First-principles data

HK2NO7S2 (space group P2_1/c, No. 14) by HSE06 => calculated smallest direct gap 7.35 eV, bandgap calculated with spin–orbit coupling (SOC) 7.35 eV
C24H38N2O4 (space group P-1, No. 2) by HSE06 => calculated smallest direct gap 3.87 eV, bandgap calculated with spin–orbit coupling (SOC) 3.87 eV
C8H6ClNO4 (space group P-1) by HSE06 => calculated smallest direct gap 4.08 eV, bandgap calculated with spin–orbit coupling (SOC) 3.99 eV
GaInO3 II by GW (G0W0 from r2SCAN) => calculated smallest direct gap 3.94 eV, quasiparticle weight at the valence band maximum 0.77, Z factor at the conduction band edge 0.84, bandgap calculated with spin–orbit coupling (SOC) 3.64 eV, calculated direct gap E_g,dir with spin-orbit coupling included 3.94 eV [lab value: GaInO3 (β-Ga2O3 type, C2/m): band gap 3.3 eV (approximate)]
norsethite BaC2MgO6 (space group R-3c, No. 167) by HSE06 => calculated smallest direct gap 6.28 eV, bandgap calculated with spin–orbit coupling (SOC) 6.29 eV
Br5Fr2Tl3 (space group C2/m, No. 12) by HSE06 => calculated smallest direct gap 3.62 eV, bandgap calculated with spin–orbit coupling (SOC) 3.42 eV, calculated direct gap E_g,dir with spin-orbit coupling included 3.43 eV
C10H10ClNO3 (space group P21) by HSE06 => calculated smallest direct gap 4.56 eV, bandgap calculated with spin–orbit coupling (SOC) 4.54 eV
Cl6K4V (space group P4/mnc, No. 128) by r2SCAN+U+rVV10 => calculated smallest direct gap 3.39 eV
C20H25NO5 (space group P1) by HSE06 => calculated smallest direct gap 4.87 eV, bandgap calculated with spin–orbit coupling (SOC) 4.84 eV
C10H12Cl2O4 (space group P21/c) by HSE06 => calculated smallest direct gap 3.52 eV, bandgap calculated with spin–orbit coupling (SOC) 3.52 eV
SrFeF5 (space group P21/c) by HSE06 => calculated smallest direct gap 5.30 eV
GaGeS3 (space group C2/m, No. 12) by HSE06 => calculated smallest direct gap 2.58 eV, bandgap calculated with spin–orbit coupling (SOC) 2.19 eV
F7Lu2Tl (space group Cmmm, No. 65) by HSE06 => calculated smallest direct gap 6.83 eV, bandgap calculated with spin–orbit coupling (SOC) 6.26 eV, calculated direct gap E_g,dir with spin-orbit coupling included 6.56 eV
AlCl6KRb2 (space group Fm-3m, No. 225) by HSE06 => calculated smallest direct gap 6.19 eV, bandgap calculated with spin–orbit coupling (SOC) 6.16 eV
EuKPSe4 (space group P2_1/m, No. 11) by HSE06 => calculated smallest direct gap 1.58 eV [lab value: optical gap 1.88 eV (at an unstated temperature)]
Br2CaO2Pb2 (space group C2/m, No. 12) by HSE06 => calculated smallest direct gap 3.42 eV, bandgap calculated with spin–orbit coupling (SOC) 3.24 eV, calculated direct gap E_g,dir with spin-orbit coupling included 3.27 eV